Simulation summary

| Compound | Symmetry | System | measured | Functional | Remark | Result |
|---|---|---|---|---|---|---|
| InAl3P4 | Pm | - | - | HSE06@PBE | - | calculated smallest direct gap 2.478 eV |
| HfIr2NiSi4 | Pm | - | - | r2SCAN meta-GGA | - | mean atomic volume 15.0 Å³ per atom |
| Mg6O5S | #10 | - | - | r2SCAN meta-GGA | doubtful: it includes the strain energy of another functional's geometry | formation energy from the elements -2.63 eV per atom |
| GaAlPSb | Cm | - | - | PBE+D3(BJ) | - | CBM effective mass 0.11 m₀ |
| Ga2Se3TeTl2 | #156 | - | - | PBE+D3(BJ) | - | ρ 6.627 g/cc; mean nearest-neighbor separation 2.632 Å; unit cell dimension a 4.013 Å; cell parameter along the c axis 16.40 Å; ⟨d⟩ from the Tl site to its 4 NNs 2.751 Å |
| ordered W0.25Mo0.75Se2 | #187 | - | - | HSE06 hybrid DFT | - | calculated smallest direct gap 1.745 eV |
| AgCu5Pt2 | #65 | - | - | SevenNet-l3i5 (machine-learned potential) | without LO-TO splitting | maximum zone-center phonon frequency (no LO-TO splitting) 221 cm-1 |
| AlGaIn2P4 | #156 | - | - | GGA-PBE | - | ρ 3.966 g/cc; mean nearest-neighbor separation 2.449 Å; unit cell dimension a 4.040 Å; cell parameter along the c axis 13.34 Å; ⟨d⟩ from the P site to its 4 NNs 2.485 Å |
| CaF2-type CoSi2 | - | +1% [111] uniaxial strain | - | PET-OMAD-S (machine-learned potential) | - | lowest optical phonon frequency at Γ (imaginary shown as negative) 323.2 cm-1 |
| ordered Sn0.0625Ge0.0625Si0.875 | #111 | -1.5% [100] uniaxial strain | - | GGA-PBE | - | calculated energy band gap 0.27 eV |
| Nb3CS2 | P-3m1 | at 3 GPa | - | GGA-PBEsol | - | volumetric strain -1.518 % |
| Mg2O3Zn | #164 | (0001) plane strained biaxially by -2.4%, remaining dimensions unchanged | - | GGA-PBE | - | calculated smallest direct gap 3.548 eV |
| TiVO4 | Pmn21 | - | - | revTPSS | - | largest local magnetic moment (spin contribution) 0.958 μ_B |
| BaCl6Cs2Pb | #123 | - | - | GGA-PBEsol | doubtful: it includes the strain energy of another functional's geometry | formation energy from the elements -1.91 eV per atom |
| BeZnSeTe | P3m1 | +1.5% biaxial strain in the (0001) plane, other dimensions held | - | PBE0@PBE | - | calculated energy band gap 2.67 eV |
| LaLiO7V2 | #119 | - | - | GGA-PBEsol | - | formation energy from the elements -2.69 eV per atom |
| Ge3Si2Sn | #156 | +1% [0001] uniaxial strain | - | r2SCAN meta-GGA | - | mean atomic volume 23.8 Å³ per atom |
| 4H-CSi | - | - | Young's modulus 405 GPa (4-layer polytype, ceramic, mixed 4H/6H, powder with 3.36 wt% O, 3.15 g/cm3), Poisson's ratio 0.14 (4H), Knoop hardness 23.98 GPa (4-layer polytype, ceramic, 300 g load, mixed 4H/6H, powder with 1.69 wt% O); CSi (phase not stated): shear modulus 174 GPa | GFN1-xTB (tight binding) | - | modulus of rigidity (Hill average) 135.0 GPa; VRH-averaged elastic modulus E 331.8 GPa; relative energy E_rel (reference: P3m1 structure) 4.48 meV per atom; Poisson's ratio from the Hill-averaged bulk and shear moduli 0.229; calculated Vickers hardness (empirical relation) 20.39 GPa |
| NbSnS2 | P63/mmc | at 1.5 GPa | NbSnS2 (P63/mmc) at ambient pressure: volume 20.78 Å³/atom (diffraction) | PET-OMAD-S (machine-learned potential) | - | mean atomic volume 20.0 Å³ per atom |
| CoIrRuW | #47 | - | - | PW91 | - | calculated energy band gap 0.00 eV |
| Mo3ReS8 | #25 | +0.5% [010] uniaxial strain | - | PBE+D3(BJ) | - | near-Fermi-level density of states (DOS, window half-width ≈ 0.4 eV) 0.241 states/eV per atom |
| AlNiTa2 | #25 | external pressure of 8 GPa | - | GGA-PBEsol | - | mean atomic volume 14.5 Å³ per atom |
| Ca2GaLiO4 | #123 | - | - | PBE+rVV10L | doubtful: it includes the strain energy of another functional's geometry | formation energy from the elements -2.16 eV per atom |
| NaO6RbTa2 | #123 | - | - | GGA-PBE | - | elastic stiffness c33 414.1 GPa; elastic stiffness c44 68.77 GPa; Poisson's ratio from the Hill-averaged bulk and shear moduli 0.265; polycrystalline longitudinal sound velocity 6.753 km s⁻¹; S-wave velocity of the polycrystalline material 3.820 km s⁻¹; Debye temperature from elastic wave velocities 537.5 K |
| C3Si5 | #160 | - | - | GGA-PBE | - | ρ 2.965 g/cc; mean nearest-neighbor separation 1.939 Å; unit cell dimension a 3.133 Å; cell parameter along the c axis 34.88 Å; ⟨d⟩ from the C site to its 4 NNs 1.868 Å |
| ordered Zr0.25Ti0.75O2 | #65 | applied [100]–[010] shear of +1.5% | - | DFT-LDA | doubtful | CBM effective mass 0.91 m₀ |
| monoclinic O6Sr2WZn | - | biaxially strained by +1% in the (001) plane | unstrained O6Sr2WZn (P21/c): volume 12.52 Å³/atom (diffraction) | DFT-LDA | - | mean atomic volume 12.2 Å³ per atom |
| Ag2AuSn | #225 | - | - | SevenNet-0 (machine-learned potential) | - | mean atomic volume 19.7 Å³ per atom |
| O2V(R) | - | - | - | PBE+D2 | - | near-Fermi-level density of states (DOS, window half-width ≈ 0.4 eV) 0.545 states/eV per atom; spin polarisation of the electronic states near the Fermi level 85.59 %; largest local magnetic moment (spin contribution) 0.841 μ_B |
| Ge3Pb | #186 | - | - | revPBE | - | near-Fermi-level density of states (DOS, window half-width ≈ 0.2 eV) 0.177 states/eV per atom |
| sphalerite TeZn | - | -1.6% [001] uniaxial strain | - | PET-OMAD-S (machine-learned potential) | - | energy relative to the unstrained structure 0.815 meV per atom; σ_uniaxial (tensile > 0) -0.593 GPa |
| O2Zr | #137 | biaxially strained by +2.4% in the (001) plane | unstrained O2Zr (P42/nmc): volume 11.16 Å³/atom (diffraction) | optB88-vdW | - | mean atomic volume 12.0 Å³ per atom |